Computed values

crystal  space group  observed  method  average volume per atom [Å³/atom]
tetragonal Fe2O3  I41/amd  Fe2O3 (R-3c): volume 10.06 Å³/atom (diffraction)  r2SCAN+U  11.2
monoclinic MgI2O7  C2  -  r²SCAN  13.9
triclinic TiFe3O6  P-1  -  r2SCAN+U  10.4
rhombohedral Cr5LiSe8  R3m  -  r²SCAN  21.1